Er<sub>3</sub>InN (#221) by r2SCAN => density of electronic states g(E) within roughly 0.2 eV on either side of the Fermi level 1.542 states/eV per atom, spin polarization near the Fermi level -83.41 %, maximum local spin moment 2.795 μ_B
Ru2Ni2Co (Immm) by LDA (remark: doubtful: it includes the strain energy of another functional's geometry) => ΔH<sub>f</sub> 0.1 eV/atom
GaIn<sub>3</sub>Sb<sub>4</sub> (#25) by r2SCAN (remark: doubtful: the gap is so narrow that the bands may be crossed or inverted) => calculated direct band gap 0.015 eV
Ni<sub>3</sub>Sn (#139), -3% biaxial strain in the (110) plane by HSE06 => cell volume per atom 12 Å³ per atom; vs expt.: unstrained Ni3Sn (Fm-3m): volume 13.37 Å³/atom (diffraction)
hexagonal Sb<sub>2</sub>Te, -1.6% uniaxial strain along [1-100] by r2SCAN+D3(BJ) (remark: without LO-TO splitting) => highest phonon wavenumber at q = 0 (without LO–TO splitting) 178 cm-1; vs expt.: Sb2Te (P-3m1): highest zone-centre phonon 162 cm⁻¹ (film, Raman at room temperature)
Cs2NaLuF6 (Fm-3m) by SevenNet-l3i5 (machine-learned potential) => ΔH<sub>f</sub> -3.4 eV/atom
MoO<sub>12</sub>W<sub>3</sub> (#8) by HSE06 => ΔH<sub>f</sub> -2.1 eV/atom
Cs<sub>2</sub>H<sub>4</sub>Pb (#139) by PET-MAD-S 1.6+D3(BJ) (machine-learned potential) => K<sub>0</sub> 17 GPa
Ga<sub>2</sub>IrRu (#123) by PBEsol => Θ<sub>D</sub> (elastic) 389.8 K
NSc<sub>2</sub> (#166) by rMS-RPBEl => cell volume per atom 16 Å³ per atom
Ca<sub>2</sub>GeN<sub>4</sub>Si (#82) by optB88-vdW (remark: doubtful) => hole eff. mass (directional harmonic avg.) 1.017 m0
CGe (#187), -3% biaxial strain in the (0001) plane by PBEsol on HSE06 bands + SOC => electron mobility averaged over all directions at 300 K 894.4 cm² V⁻¹ s⁻¹, average electron mobility μ<sub>e</sub> parallel to the strain plane at 300 K 767.3 cm² V⁻¹ s⁻¹, electron mobility perpendicular to the strained plane at 300 K 1149 cm² V⁻¹ s⁻¹, one-third of the trace of the hole mobility tensor at 300 K 257.9 cm² V⁻¹ s⁻¹, 300 K average hole mobility in the plane of the applied strain 384.4 cm² V⁻¹ s⁻¹, μ<sub>h</sub>,⊥ (⊥ to strained plane, T = 300 K) 4.890 cm² V⁻¹ s⁻¹
BMg<sub>3</sub>N<sub>3</sub> (#123) by N12-SX => calculated E<sub>g</sub> 1.4 eV
ferroelectric orthorhombic HfO<sub>2</sub>, -3% uniaxial strain along [010] by r2SCAN => maximum distance from Hf to its first-shell neighbors 2.233 Å, average lateral strain 0.865 %
AsTaO4 (Cmc21) by r2SCAN (remark: without LO-TO splitting) => highest phonon wavenumber at q = 0 (without LO–TO splitting) 924 cm-1
Cd<sub>4</sub>SSe<sub>2</sub>Te (#115), at 2 GPa by Stillinger-Weber (force field) => lowest zone-center optical phonon frequency (negative if imaginary) 62.55 cm-1
In<sub>2</sub>N<sub>5</sub>Sc<sub>2</sub>Y (#166), -2.25% biaxial strain in the (0001) plane by HSE06 => calculated E<sub>g</sub> 2.2 eV
BiS<sub>2</sub>Tl (#166), at 2 GPa by LDA => cell volume per atom 24 Å³ per atom; vs expt.: BiS2Tl (R-3m) at ambient pressure: volume 26.59 Å³/atom (295 K, diffraction)
vacancy-ordered double perovskite Cl<sub>6</sub>Cs<sub>2</sub>Pt, at 2 GPa by PBEsol => lowest zone-center optical phonon frequency (negative if imaginary) 58.98 cm-1, lattice thermal conductivity at 300 K, averaged over x, y and z 1.157 W m-1 K-1, orientation-averaged phonon thermal conductivity at 300 K for isotopically pure material 1.168 W m-1 K-1
MgAuCuSn (F-43m) by r2SCAN+rVV10 => ΔH<sub>f</sub> -0.1 eV/atom
Cu<sub>3</sub>GaIn<sub>2</sub>O<sub>6</sub> (#12) by PET-OMat-S (machine-learned potential) => lowest zone-center optical phonon frequency (negative if imaginary) 71.35 cm-1, lattice thermal conductivity at 300 K, averaged over x, y and z 11.87 W m-1 K-1, orientation-averaged phonon thermal conductivity at 300 K for isotopically pure material 11.93 W m-1 K-1
Cs3RbAu2P2 (Pm), +3% biaxial strain in the (001) plane, other dimensions held by r2SCAN+SOC => strain energy 7.002 meV per atom, direction-averaged in-plane stress σ<sub>ip</sub> (positive for tension) 1.002 GPa
YTi2N3 (I4/mmm), at 3 GPa by r2SCAN => unit-cell edge length a 3.177 Å, length of lattice vector c 13.23 Å, mass density 5.636 g/cm^3, mean nearest-neighbor separation 2.080 Å, shortest Y–neighbor distance in the first coordination shell 2.246 Å, maximum distance from Y to its first-shell neighbors 2.336 Å
Rb2BaSn2Te4 (C2/m) by PBEsol (remark: doubtful) => ε<sub>s</sub> 16